According to MS-B86bl, K<sub>2</sub>CdGeSe<sub>4</sub> (I-4) has a calculated band gap of 2.06 eV.
According to PBEsol, a 2D slab of ScSb<sub>3</sub>Se<sub>4</sub>Te<sub>2</sub> (uniaxially strained in-plane by +3%, normal to a shortest lattice vector, remaining dimensions unchanged) (remark: doubtful) has an ionization energy of 5.62 eV.
At the HSE06+D3(BJ) level, CH8N4O4S (P-1) (at 0.5 GPa) shows a calculated band gap of 7.02 eV.
At the vdW-DF-C09 level, Y<sub>2</sub>CoPt<sub>3</sub>Si<sub>4</sub> (P-4m2) shows a net moment of 0.08 μB/atom.
At the vdW-DF-cx level, TiWSe<sub>4</sub> (P2/m) shows a density of states within about 0.2 eV of the Fermi level of 0.583 states/eV per atom.
Experiment gives unstrained HgTe (F-43m) a density of 8.17 g/cm³. According to HSE06, HgTe (P3221) (-3.6% uniaxial strain along [0001]) has a lattice constant a of 4.788 Å, a lattice constant c of 9.970 Å, a density of 8.261 g/cm³, a mean distance to the nearest neighbour of 2.697 Å, a shortest distance from Hg to its first shell of neighbours of 2.697 Å and a longest distance from Hg to its first shell of neighbours of 2.697 Å.
According to PBEsol, Al2VCr2N5 (R3m) (remark: doubtful) has a net moment of 0.40 μB/atom.
At the optB88-vdW level, TaW<sub>2</sub>Ti<sub>4</sub>Nb<sub>2</sub> (C2/m) (remark: doubtful: it includes the strain energy of another functional's geometry) shows an energy of formation of 0.00 eV/atom.
At the r2SCAN+SOC level, Rh<sub>5</sub>InAl<sub>4</sub> (P4/mmm) shows a volume of 13.9 Å³/atom.
According to r2SCAN+D3(BJ), In<sub>3</sub>As<sub>2</sub>Sb (P-3m1) (-1.2% axial strain in the [0001] direction) has a density of states within about 0.2 eV of the Fermi level of 0.442 states/eV per atom.
At the RPA@r2SCAN level, Hf2TaS5Te (Cm) shows an energy of formation of -1.44 eV/atom.
Measurements on Li2O (antifluorite (alpha), Fm-3m) find a bulk modulus of 75 GPa (powder XRD under pressure). According to PBEsol, lithium oxide (Li<sub>2</sub>O) (P4<sub>2</sub>/mnm) has a bulk modulus of 70 GPa.
According to GW (G0W0@r2SCAN), Ag<sub>4</sub>Zn<sub>2</sub>SnSiO<sub>8</sub> (P1) (-1.6% equibiaxial strain in (100)) has a calculated band gap of 1.48 eV.
According to PBEsol, Mg<sub>2</sub>ZnS<sub>2</sub>Se (Cmc2<sub>1</sub>) has a hole mass (harmonic mean over directions) of 0.579 m_e.
At the r2SCAN level, Mn<sub>2</sub>Co<sub>4</sub>GeSb (P4/mmm) shows a volume of 12.4 Å³/atom.
At the MS2 level, K<sub>2</sub>TaRuO<sub>6</sub> (Fm-3m) (remark: not the ground state) shows a calculated band gap of 0.00 eV.
According to r2SCAN, tetragonal molybdenum digermanide (+3% axial strain in the [100] direction) has a density of states within about 0.2 eV of the Fermi level of 0.170 states/eV per atom, a mean Fermi velocity of 3.862 10⁵ m/s, an energy relative to the unstrained cell of 11.82 meV/atom and a uniaxial stress, positive in tension of 8.383 GPa.
According to PBEsol, Co<sub>2</sub>AgAl<sub>4</sub> (R-3m) (AFM, alternating (11-20) planes) has a volume of 13.7 Å³/atom.
According to HSE06, BaAg<sub>2</sub>AlS<sub>4</sub> (I-42m) has a volume of 23.0 Å³/atom.
At the r2SCAN level, lutetium tantalate (LuTaO<sub>4</sub>) (Cmc2<sub>1</sub>) shows a hole mass (harmonic mean over directions) of 1.836 m_e.
At the r2SCAN level, calcium fluoride (CaF<sub>2</sub>) (Fm-3m) (biaxially strained by +3% in the (110) plane, cell otherwise fixed) shows a mean electron mass of 0.56 m_e.
At the HSE06+D3(BJ) level, WHf2S4Se2 (P3m1) shows a calculated band gap of 0.00 eV.
According to PET-MAD-S 1.6 (machine-learned potential), NaSrRhF6 (P312) has an energy of formation of -2.93 eV/atom.
According to LDA, SbAs<sub>3</sub>Se<sub>6</sub> (P2<sub>1</sub>/m) (+1.6% axial strain in the [100] direction) has a calculated band gap of 0.43 eV.
According to v2-sregTM, NiTa<sub>2</sub>Ge<sub>2</sub> (C2/m) has a density of states within about 0.2 eV of the Fermi level of 0.245 states/eV per atom.
According to PET-OMat-S (machine-learned potential), PtCu6 (R-3) has an elastic constant C44 of 39.81 GPa, a Poisson's ratio (Hill average) of 0.360, a longitudinal speed of sound in a polycrystal of 4.487 km/s, a transverse speed of sound in a polycrystal of 2.095 km/s and an elastic Debye temperature of 303.0 K.
According to LDA, ScIn<sub>3</sub>N<sub>4</sub> (P-43m) has a Poisson's ratio (Hill average) of 0.352, a longitudinal speed of sound in a polycrystal of 5.840 km/s, a transverse speed of sound in a polycrystal of 2.789 km/s and an elastic Debye temperature of 381.4 K.
According to B1WC, Cs3NaTe4 (Immm) (-1.6% uniaxial strain along [001]) has a calculated smallest direct gap of 1.655 eV.
At the PBEsol level, Cd<sub>2</sub>GeSiAs<sub>4</sub> (I-42m) (in the unit cell of Cd<sub>2</sub>SnSiAs<sub>4</sub>) shows a density of states within about 0.2 eV of the Fermi level of 0.220 states/eV per atom.
At the BEEF-vdW level, hexagonal HoIr3Cu2 (No. 191) (cell parameters taken from HoCo3Cu2) shows a density of states within about 0.2 eV of the Fermi level of 1.594 states/eV per atom, a spin polarisation near the Fermi level of -41.27 % and a largest spin moment on one atom of 3.580 μB.
At the RS-DDH level, FrKLuAgCl<sub>6</sub> (F-43m) shows a calculated band gap of 6.25 eV.
At the PBEsol level, LaY5Sc2O12 (P1) (at 9 GPa) shows an onset of strong absorption (10 per μm) of 4.938 eV, a reflectance at 589 nm of 13.57 %, a refractive index at 589 nm of 2.167, an extinction coefficient at 589 nm of 0.000, a refractive index at 193 nm of 2.642 and an extinction coefficient at 193 nm of 1.103.